Computed values

crystal; space group; system; method; remark; result; experimental value
tetragonal Hf-Au compound Hf2Au; I4/mmm, #139; keeping the Hf2Cu lattice; r2SCAN; -; "density of states N(E) averaged over approximately E_F ± 0.2 eV 0.309 states/eV per atom; mean Fermi velocity ⟨v_F⟩ 5.495 10⁵ m/s"; -
trigonal LiHgB2Si2; P-3m1, #164; at a pressure of 3 GPa; r2SCAN+D4; -; density of states N(E) averaged over approximately E_F ± 0.2 eV 0.226 states/eV per atom; -
BaSi2; R-3m; -; PBEsol; -; density of states N(E) averaged over approximately E_F ± 0.2 eV 0.377 states/eV per atom; -
rhombohedral Ag-In compound AgIn2; R3m, #160; +1.5% strain applied along the [11-20] axis; LDA; doubtful: the cells may differ in a second way, such as a distortion that only some of them made, so their differences needn't come from the stated change; "density of states N(E) averaged over approximately E_F ± 0.2 eV 0.351 states/eV per atom; total energy per atom referenced to zero strain -4.746 meV/atom; uniaxial stress (tension positive) 0.697 GPa"; -
β-MnO2; -; +1.5% strain applied along the [110] axis; PBEsol; -; "density of states N(E) averaged over approximately E_F ± 0.2 eV 0.251 states/eV per atom; maximum spin magnetic moment on a single atom 2.168 μ_B; total energy per atom referenced to zero strain 2.856 meV/atom; uniaxial stress (tension positive) 6.688 GPa"; unstrained MnO2 (rutile, P42/mnm): ordered moment 2.34 μB (for Mn, neutron scattering)
MoAg; Pmma; on the lattice of MoIr; PBE; -; "density of states N(E) averaged over approximately E_F ± 0.2 eV 0.691 states/eV per atom; mean Fermi velocity ⟨v_F⟩ 4.570 10⁵ m/s"; -
W4Ta; R-3m; -; PBEsol; -; density of states N(E) averaged over approximately E_F ± 0.2 eV 0.388 states/eV per atom; -
tetragonal PbSi3 (lead silicide); P-4m2, #115; keeping the SnSi3 lattice; PBE; -; density of states N(E) averaged over approximately E_F ± 0.2 eV 0.057 states/eV per atom; -
trigonal TiSnS2Se2; P3m1, #156; -; rev-vdW-DF2; -; density of states N(E) averaged over approximately E_F ± 0.2 eV 0.119 states/eV per atom; -
WMoN2; Pmm2; -2% uniaxial strain along [100]; LDA; doubtful: the average over energy may be far from the value at the Fermi level itself, and can even change the other way; density of states N(E) averaged over approximately E_F ± 0.2 eV 0.514 states/eV per atom; -
monoclinic Cu-In compound Cu3In5; Pm, #6; -; PBE; -; density of states N(E) averaged over approximately E_F ± 0.2 eV 0.346 states/eV per atom; -
tetragonal TlCu4Se3 (thallium copper selenide); P4/mmm, #123; -3% strain applied along the [001] axis; SCAN; -; density of states N(E) averaged over approximately E_F ± 0.2 eV 0.366 states/eV per atom; -
B1 ZrN; -; -; PBEsol+SOC; -; "density of states N(E) averaged over approximately E_F ± 0.2 eV 0.332 states/eV per atom; mean Fermi velocity ⟨v_F⟩ 10.21 10⁵ m/s"; -
L12 MnZn3; Pm-3m, #221; keeping the VZn3 lattice; PBE; -; "density of states N(E) averaged over approximately E_F ± 0.2 eV 0.581 states/eV per atom; mean Fermi velocity ⟨v_F⟩ 4.973 10⁵ m/s; spin polarisation near the Fermi level -31.99 %; maximum spin magnetic moment on a single atom 2.928 μ_B"; unstrained MnZn3 (α): ordered moment 2.5 μB (for Mn, neutron diffraction)
orthorhombic Ti-V-Co compound TiVCo2; Pmm2, #25; -; PBE; -; "density of states N(E) averaged over approximately E_F ± 0.2 eV 1.257 states/eV per atom; mean Fermi velocity ⟨v_F⟩ 2.361 10⁵ m/s"; -
trigonal AuTlAsCl; P3m1, #156; -; LDA; -; "density of states N(E) averaged over approximately E_F ± 0.2 eV 0.553 states/eV per atom; mean Fermi velocity ⟨v_F⟩ 3.056 10⁵ m/s"; -
WSiC2; P63mc; +1.5% uniaxial strain along [11-20]; optB88-vdW; -; density of states N(E) averaged over approximately E_F ± 0.2 eV 0.348 states/eV per atom; -
rhombohedral MnZnTe2 (manganese zinc telluride); R-3m, #166; -; r2SCAN; -; "density of states N(E) averaged over approximately E_F ± 0.2 eV 0.434 states/eV per atom; mean Fermi velocity ⟨v_F⟩ 5.384 10⁵ m/s; spin polarisation near the Fermi level 13.11 %; maximum spin magnetic moment on a single atom 4.000 μ_B"; -
tetragonal MoTiN2 (molybdenum titanium nitride); P4/mmm, #123; -; r2SCAN; -; "density of states N(E) averaged over approximately E_F ± 0.2 eV 0.582 states/eV per atom; mean Fermi velocity ⟨v_F⟩ 5.493 10⁵ m/s; polycrystalline shear modulus in the Voigt-Reuss-Hill approximation 125.0 GPa; Young's modulus (Voigt–Reuss–Hill average) 332.2 GPa; elastic stiffness coefficient c11 469.4 GPa; elastic stiffness coefficient c12 354.8 GPa"; -
monoclinic Ag-Cu-Al compound Ag2Cu3Al5; C2/m, #12; +4.5% [001]/[010] shear strain; PBEsol; -; "density of states N(E) averaged over approximately E_F ± 0.2 eV 0.217 states/eV per atom; total energy per atom referenced to zero strain 6.028 meV/atom; shear stress τ 2.812 GPa"; -
SrMnS3; P63mc; -; PBEsol; doubtful; "density of states N(E) averaged over approximately E_F ± 0.2 eV 0.200 states/eV per atom; spin polarisation near the Fermi level -24.55 %"; -
Cu3Au-type Ni3Pt; -; -; LDA; -; "density of states N(E) averaged over approximately E_F ± 0.2 eV 1.655 states/eV per atom; spin polarisation near the Fermi level -63.90 %; maximum spin magnetic moment on a single atom 0.696 μ_B"; -
NiCuIn4; I422; -; PBE; doubtful: the k-mesh, or the interpolation on it, may be too coarse; density of states N(E) averaged over approximately E_F ± 0.2 eV 0.439 states/eV per atom; -
orthorhombic Co-Fe compound CoFe; Cmmm, #65; -; PBE; -; "density of states N(E) averaged over approximately E_F ± 0.2 eV 1.085 states/eV per atom; spin polarisation near the Fermi level -54.32 %; maximum spin magnetic moment on a single atom 2.521 μ_B"; Fe0.5Co0.5 (B2, Pm-3m): ordered moment 3 μB (for Fe, ordered alloy, approximate value, polarised neutron diffraction)
ZrAg5Sn2; Pmm2; +2% biaxial strain in the (100) plane; LAK; -; density of states N(E) averaged over approximately E_F ± 0.2 eV 0.415 states/eV per atom; -
orthorhombic Pb3Si5 (lead silicide); Pmm2, #25; +1% strain applied along the [100] axis; r2SCAN; -; "density of states N(E) averaged over approximately E_F ± 0.2 eV 0.195 states/eV per atom; total energy per atom referenced to zero strain 0.564 meV/atom; uniaxial stress (tension positive) 0.776 GPa"; -
SnTiC2; R-3m; -3.6% biaxial strain in the (0001) plane, other dimensions held; revPBE; -; "density of states N(E) averaged over approximately E_F ± 0.2 eV 0.223 states/eV per atom; mean Fermi velocity ⟨v_F⟩ 5.269 10⁵ m/s; total energy per atom referenced to zero strain 52.07 meV/atom; average in-plane stress (tensile positive) -20.64 GPa"; -
Li2InPb; Fm-3m; -; AM05; doubtful; "density of states N(E) averaged over approximately E_F ± 0.2 eV 0.367 states/eV per atom; mean Fermi velocity ⟨v_F⟩ 10.78 10⁵ m/s"; -
Ti4CN3; C2/m; +1.2% biaxial strain in the (001) plane; LDA; -; density of states N(E) averaged over approximately E_F ± 0.2 eV 0.363 states/eV per atom; -
cubic Li-Rh-Al compound LiRhAl2; Fm-3m, #225; keeping the LiRhGa2 lattice; MS2; -; "density of states N(E) averaged over approximately E_F ± 0.2 eV 0.369 states/eV per atom; mean Fermi velocity ⟨v_F⟩ 8.245 10⁵ m/s"; -
tetragonal Ir-Cu compound Ir2Cu; I4/mcm, #140; biaxially strained by +2% in the (001) plane; PBE; -; density of states N(E) averaged over approximately E_F ± 0.2 eV 1.220 states/eV per atom; -
rock-salt InP; -; -; r2SCAN; -; "density of states N(E) averaged over approximately E_F ± 0.2 eV 0.499 states/eV per atom; mean Fermi velocity ⟨v_F⟩ 6.965 10⁵ m/s; polycrystalline shear modulus in the Voigt-Reuss-Hill approximation 42.68 GPa; Young's modulus (Voigt–Reuss–Hill average) 109.7 GPa; elastic stiffness coefficient c11 163.1 GPa; elastic stiffness coefficient c12 46.40 GPa"; "InP (F-43m): shear modulus 34 GPa; InP (zincblende, F-43m): Young's modulus 92 GPa (single crystal, 300 K, any direction within (111) plane, derived from measured elastic constants, ultrasound velocity)"